First-principles data

Task: estimate the PBE result for NiPd (space group P-6m2, No. 187).
Answer: net spin moment 0.54 μB/atom

Task: estimate the PBE result for NiPt (space group P2) (+0.8% uniaxial strain along [001]).
Answer: average volume per atom 13.5 Å^3/atom

Task: estimate the MACE-MPA-0 (machine-learned potential) result for CoFe (space group Imma, No. 74).
Answer: energy difference ΔE with respect to the R-3m ordered configuration -1.558 meV atom⁻¹

Q: What does r2SCAN give for zinc-blende ZnS (space group F-43m) (remark: without LO-TO splitting)?
A: The highest-frequency Γ mode without LO–TO splitting is 273 cm⁻¹.
Measurements on it find a highest zone-centre phonon of 276.9 cm⁻¹ (inelastic neutron scattering at room temperature).

Task: estimate the PBE result for Al₇Fe₅Lu (space group Imm2, No. 44).
Answer: largest single-site spin moment (m_max) 2.200 Bohr magnetons

Q: What does PBEsol give for HgTe₄Zn₃ (space group Amm2, No. 38) (-1% uniaxial strain along [010])?
A: The average volume per atom is 29.4 Å^3/atom.

Q: What does PBEsol give for Ga₂O₇Zn₄ (space group P6₃/mmc, No. 194) (+0.75% uniaxial strain along [11-20])?
A: The average volume per atom is 11.3 Å^3/atom.

Task: estimate the RPBE result for AlCMn₃ (space group Pm-3m, No. 221).
Answer: net spin moment 0.83 μB/atom
In the lab, it shows a saturation moment per atom of 0.75 μB (cubic perovskite).

Q: What does PBE give for InAl2P2As (space group P3m1) (remark: without LO-TO splitting)?
A: The highest-frequency Γ mode without LO–TO splitting is 409 cm⁻¹.

Q: What does PET-OMAD-S (machine-learned potential) give for AlInN₂ (space group R3m, No. 160) (+2% biaxial strain in the (0001) plane)?
A: The average volume per atom is 13.3 Å^3/atom.

Q: What does PBE+D3(BJ) give for Mo₄S₇Se (space group Cm, No. 8) (+0.75% biaxial strain in the (001) plane)?
A: The lattice parameter a is 25.14 Å, the unit cell dimension b is 3.187 Å, the unit-cell parameter c is 5.466 Å, the ρ is 5.345 g/cm³, the average nearest-neighbor distance ⟨dNN⟩ is 2.408 Å and the smallest first-neighbour distance of selenium is 2.522 Å.

Q: What does PBEsol give for NbZrC2 (space group R-3m)?
A: The density of states N(E) averaged over approximately EF ± 0.2 eV is 0.321 states/eV per atom and the average Fermi velocity is 6.255 10⁵ m/s.

Task: estimate the PBE result for wurtzite AlN (-0.75% biaxial strain in the (0001) plane).
Answer: lowest ω_opt(Γ) (< 0 if imaginary) 234.4 cm⁻¹ and direction-averaged optical dielectric constant 4.525
Measurements on unstrained AlN (P63mc) find an electronic permittivity of 4.6.

Task: estimate the PBEsol result for wurtzite CdS (space group P6₃mc, No. 186) (+1.5% biaxial strain in the (0001) plane) (remark: doubtful).
Answer: direction-averaged optical dielectric constant 6.470 and directionally averaged long-wavelength refractive index 2.544
In experiments on unstrained CdS (greenockite, P63mc), the refractive index is 2.5. In experiments on unstrained CdS (wurtzite, P63mc), the electronic permittivity is 5.31.

Task: estimate the PBE result for half-Heusler NbRuSb (space group F-43m, No. 216).
Answer: average volume per atom 19.8 Å^3/atom

Task: estimate the PBE result for CuAlTe2 (space group P3m1) (remark: without LO-TO splitting).
Answer: highest-frequency Γ mode without LO–TO splitting 346 cm⁻¹